First-principles data

Q: What does r²SCAN give for RbLiSnCl6 (space group P312) (-0.8% biaxial strain in the (0001) plane)?
A: The lowest optical phonon frequency at Γ (imaginary shown as negative) is 50.27 cm^-1.

Task: estimate the HLE16 result for ordered BiClI1.5Br0.5 (space group P1) (remark: doubtful).
Answer: hole effective mass mh* harmonically averaged over directions 1.635 m_0

Q: What does HSE give for YRu2GeSi (space group I4mm) (+2% biaxial strain in the (001) plane)?
A: The lowest optical phonon frequency at Γ (imaginary shown as negative) is 124.5 cm^-1.

Task: estimate the LDA result for NbS2 (space group R-3m).
Answer: volume per atom 18.4 Å³/atom

Q: What does LDA give for PdGaO2 (space group R-3m)?
A: The density of states N(E) averaged over approximately EF ± 0.2 eV is 0.118 states/eV per atom.

Q: What does r²SCAN give for ScSbO4 (space group Cmmm)?
A: The computed band gap is 2.35 eV.

Task: estimate the PBEsol+SOC result for NiSnO3 (space group R3c) (remark: not the ground state).
Answer: magnetization M 0.40 Bohr magnetons per atom

Q: What does r²SCAN+D3(BJ) give for ZrMo2Se8 (space group P-3m1)?
A: The volume per atom is 28.5 Å³/atom.

Task: estimate the r²SCAN result for Li2LuBiTe4 (space group P2/m) (remark: doubtful).
Answer: average electron effective mass 0.25 m_0

Q: What does GGA-PBEsol give for Li2CdSiSe2STe (space group Cm) (+2.4% biaxial strain parallel to (001))?
A: The strain energy per atom is 4.363 meV per atom and the average of the two in-plane principal stresses (tension taken as positive) is 1.182 GPa.

Task: estimate the HSEsol result for Pt3Cd2Cu (space group P-3m1).
Answer: density of states N(E) averaged over approximately EF ± 0.2 eV 0.416 states/eV per atom

Task: estimate the DSH result for Ga2AlP2As (space group P3m1) (+1.2% biaxial strain in the (0001) plane).
Answer: computed Eg (direct) 2.276 eV

As measured, unstrained CdCN2 (R-3m) has a volume of 13.10 Å³/atom (diffraction).
Task: estimate the PET-OMat-S (machine-learned potential) result for CdCN2 (space group R-3m) (under uniaxial strain of +0.75% in the [11-20] direction).
Answer: volume per atom 13.8 Å³/atom

Q: What does r²SCAN+rVV10 give for ordered Hf0.5Ti0.5SeTe (space group Pm) (+0.5% biaxial strain parallel to (100))?
A: The density of states N(E) averaged over approximately EF ± 0.2 eV is 0.280 states/eV per atom, the strain energy per atom is 0.422 meV per atom and the average of the two in-plane principal stresses (tension taken as positive) is 0.575 GPa.

Q: What does PET-OMat-S (machine-learned potential) give for TiWIr6 (space group P4/mmm)?
A: The lowest optical phonon frequency at Γ (imaginary shown as negative) is 116.2 cm^-1.

Task: estimate the r²SCAN result for Ni2Al3 (space group I4/mmm).
Answer: density of states N(E) averaged over approximately EF ± 0.2 eV 0.248 states/eV per atom

Q: What does r²SCAN give for CrNi2 (space group P6_3/mmc) (remark: doubtful)?
A: The magnetization M is 0.45 Bohr magnetons per atom.

Task: estimate the vdW-DF2 result for TiAu2Al (space group P6_3/mmc).
Answer: formation energy from the elements -0.31 eV per atom

Task: estimate the HSE result for CsRbCaClI3 (space group Imm2).
Answer: computed band gap 4.99 eV

Q: What does GGA-PBEsol give for ordered CrSn0.5Ge1.5 (space group Amm2) (remark: doubtful: it relaxed to a cell whose proportions differ from the given one's by over 8%)?
A: The bulk modulus K is 142 GPa.

Q: What does HSE give for PbHg3TeSe3 (space group Cm) (lattice parameters set to CdHg3TeSe3 values)?
A: The computed band gap is 1.37 eV.

Task: estimate the r²SCAN+D4 result for K2SCl4Br2 (space group I4/m).
Answer: average electron effective mass 0.55 m_0

Task: estimate the GGA-PBEsol result for BaMgB2O5 (space group C2).
Answer: average electron effective mass 0.51 m_0

Q: What does HSE give for Co2ZnGe2 (space group P-3m1) (on the lattice of Co2SiGe2)?
A: The lowest optical phonon frequency at Γ (imaginary shown as negative) is 154.6 cm^-1.